{"formula": "Heusler Co2MnGa", "xc": "GGA-PBEsol", "bulk modulus B0 [GPa]": 219}
{"formula": "Fe2 Hf4 Ir1 Rh1", "sg": "P4/mmm", "xc": "N12", "remark": "doubtful: it includes the strain energy of another functional's geometry", "formation energy from the elements [eV/atom]": -0.65}
{"formula": "Co8 Ni1", "sg": "I4/mmm", "xc": "HSE", "theoretical electronic band gap [eV]": 0.00}
{"formula": "Au2 Cd3 Sc2", "sg": "R-3m", "xc": "AM05", "near-Fermi-level density of states (DOS, window half-width ≈ 0.2 eV) [states/eV per atom]": 0.469}
{"formula": "Co1 Nb1 Ta2 Zr2", "sg": "C2/m", "case": "+2% [001] uniaxial strain", "xc": "r²SCAN", "average volume per atom [Å^3/atom]": 18.8}
{"formula": "NbW2MoSe8", "sg": "Imm2", "xc": "rev-vdW-DF2", "theoretical electronic band gap [eV]": 0.00}
{"formula": "MgTaPd6", "sg": "P4/mmm", "xc": "GGA-PBEsol", "bulk modulus B0 [GPa]": 183}
{"formula": "C9H6CrO3", "sg": "P21/m", "xc": "HSE06+D3", "unit-cell edge length a [Å]": 6.012, "unit-cell edge length b [Å]": 10.96, "length of lattice vector c [Å]": 6.547, "ρ [g cm⁻³]": 1.677, "average distance from each atom to its closest neighbor [Å]": 1.144, "lattice angle β of the conventional cell [°]": 100.6, "experimental value": "a = 6.023, b = 10.94, c = 6.517 Å (single crystal, 100 K, single-crystal X-ray diffraction, on the paper's own axes)"}
{"formula": "PtSe", "sg": "R-3m", "xc": "optB88-vdW", "formation energy from the elements [eV/atom]": -0.18}
{"formula": "FeCu7", "sg": "Fm-3m", "xc": "MACE-MPA-0 (machine-learned potential)", "longitudinal sound speed in the polycrystalline material [km/s]": 4.744, "polycrystalline transverse sound velocity [km/s]": 2.298, "θD from elastic constants [K]": 334.7}
{"formula": "As1 Cu3 S4", "sg": "P-43m", "case": "+2% [001] uniaxial strain", "xc": "MS-B86bl", "near-Fermi-level density of states (DOS, window half-width ≈ 0.2 eV) [states/eV per atom]": 0.315, "ΔE vs. the undeformed cell [meV/atom]": 1.302, "longitudinal stress in uniaxial tension (+) or compression (−) [GPa]": 1.369}
{"formula": "As4Te3", "sg": "R-3m", "xc": "DFT-LDA", "near-Fermi-level density of states (DOS, window half-width ≈ 0.2 eV) [states/eV per atom]": 0.084}
{"formula": "Pb6 S1 Se1 Te4", "sg": "Cm", "case": "under biaxial strain of -2% in the (100) plane", "xc": "GGA-PBEsol", "average volume per atom [Å^3/atom]": 30.1}
{"formula": "gamma-ZrH", "sg": "P42/mmc", "case": "+1.6% biaxial strain in the (001) plane, other dimensions held", "xc": "r²SCAN", "ΔE vs. the undeformed cell [meV/atom]": 5.055, "half-trace of the in-plane stress tensor (compression negative) [GPa]": 3.938}
{"formula": "LuSiO", "sg": "R-3m", "xc": "DFT-LDA", "electron effective mass m* [mₑ]": 0.67}
{"formula": "Ga1 Mn1 Pd2", "sg": "I4/mmm", "xc": "r²SCAN", "magnetic moment per atom [μB/atom]": 1.09}